{"formula": "MgCuVF6", "sg": "#163", "xc": "PBE+U", "unit cell dimension a [angstrom]": 5.203, "cell parameter along the c axis [angstrom]": 9.218}
{"formula": "CdTe", "case": "+1% biaxial strain in the (111) plane", "xc": "PBE", "unit cell dimension a [angstrom]": 6.647, "density [g/cc]": 5.429, "average nearest-neighbor distance [angstrom]": 2.869, "shortest Cd nearest-neighbour distance [angstrom]": 2.869, "largest Cd–ligand distance in the first coordination shell [angstrom]": 2.881, "(111) out-of-plane strain [%]": -0.761, "measured": "unstrained CdTe (F-43m): density = 5.9 g/cm³ (298 K); unstrained CdTe (cubic, F-43m): a = 6.481 Å"}
{"formula": "ordered Ba0.5Sr0.5RuO3", "sg": "#44", "case": "at 5 GPa", "xc": "PBEsol", "unit cell dimension a [angstrom]": 5.524, "lattice constant b [angstrom]": 7.815, "cell parameter along the c axis [angstrom]": 5.570, "density [g/cc]": 7.225, "average nearest-neighbor distance [angstrom]": 2.084, "shortest O nearest-neighbour distance [angstrom]": 1.964}
{"formula": "Mg3CdZn2Se6", "sg": "#156", "xc": "PBE", "unit cell dimension a [angstrom]": 4.200, "cell parameter along the c axis [angstrom]": 20.63, "density [g/cc]": 4.162, "average nearest-neighbor distance [angstrom]": 2.547}
{"formula": "CoNiGeSi", "sg": "#4", "case": "-1.5% biaxial strain in the (100) plane", "xc": "PBE", "unit cell dimension a [angstrom]": 4.640, "lattice constant b [angstrom]": 4.520, "cell parameter along the c axis [angstrom]": 4.516, "density [g/cc]": 7.658, "average nearest-neighbor distance [angstrom]": 2.351, "shortest Ge nearest-neighbour distance [angstrom]": 2.405}
{"formula": "Fe3Pt2Ni3", "sg": "#99", "xc": "PBEsol", "unit cell dimension a [angstrom]": 3.622, "cell parameter along the c axis [angstrom]": 7.356, "density [g/cc]": 12.63, "average nearest-neighbor distance [angstrom]": 2.537}
{"formula": "MgInAlO4", "sg": "#160", "case": "+1.6% biaxial strain in the (0001) plane", "xc": "PBEsol", "unit cell dimension a [angstrom]": 3.338, "cell parameter along the c axis [angstrom]": 24.83, "density [g/cc]": 4.785, "average nearest-neighbor distance [angstrom]": 1.948, "shortest Al nearest-neighbour distance [angstrom]": 1.844, "largest Al–ligand distance in the first coordination shell [angstrom]": 1.927}
{"formula": "SrNi2Ge2", "sg": "#139", "case": "+1% uniaxial strain along [001]", "xc": "PBE", "unit cell dimension a [angstrom]": 4.189, "cell parameter along the c axis [angstrom]": 10.45, "density [g/cc]": 6.343, "average nearest-neighbor distance [angstrom]": 2.567, "shortest Sr nearest-neighbour distance [angstrom]": 3.311, "largest Sr–ligand distance in the first coordination shell [angstrom]": 3.745, "measured": "unstrained SrNi2Ge2 (I4/mmm): a = 4.17, c = 10.25 Å"}